| Formula | Symmetry | Case | measured | Method | Remark | Result |
|---|---|---|---|---|---|---|
| PtRu5 | Pmmn, no. 59 | substitutional nickel impurity at the ruthenium site (next to 1 Pt and 11 Ru), 10% Ni | - | PBEsol+SOC | - | DOS within ~0.4 eV of EF 1.070 states/eV per atom |
| ordered AlP0.25As0.75 | Pmm2, no. 25 | - | - | PBEsol | - | enthalpy of formation -0.47 eV atom⁻¹ |
| ordered Zn0.75Hg0.25Te | P-43m, no. 215 | - | - | PBEsol | - | atomic volume 29.5 Å³/atom |
| 1T-HfS2 | P-3m1 | sheet, 2 layers | - | HSE06@PBE | - | ionisation energy 6.87 eV |
| SnBi2NiO6 | R3, no. 146 | neutral bismuth vacancy (site 2 of 2), 30-atom cell | - | PBEsol | doubtful | net magnetic moment of the simulation cell (spin only) 2.997 μB |
| normal spinel TiMg2O4 | - | neutral antisite magnesium on the titanium sublattice, 28-atom cell | - | PBE | - | net magnetic moment of the simulation cell (spin only) 2 μB; maximum spin magnetic moment on a single atom 0.354 μB |
| C40 TaSi2 | P6_222, no. 180 | - | - | PBE | - | DOS within ~0.4 eV of EF 0.310 states/eV per atom |
| Ag2Na3F5 | Immm, no. 71 | - | - | HSE06@PBE | - | calculated minimum direct band gap 3.288 eV |
| TiAuAg2 | P4/mmm | (110) surface, 7.1 Å film | - | PBE | doubtful: it includes the strain energy of another functional's geometry | γ_surf 1.14 J m⁻² |
| LiCa2Tl | Fm-3m | Mg substituting for Tl, 1 in 8 | - | PBEsol | - | DOS within ~0.4 eV of EF 0.599 states/eV per atom |
| ordered ZnSe0.25Te0.125S0.625 | Pm, no. 6 | - | - | PET-MAD-S 1.6 (machine-learned potential) | - | atomic volume 21.4 Å³/atom |
| ordered Zr0.5Ti0.5O2(001) | P2/c, no. 13 | 10.3 Å film | bulk Zr0.5Ti0.5O2 (alloy, Pbcn): band gap = 3.65 eV (diffuse reflectance at room temperature) | PBE | - | calculated E_gap 2.32 eV |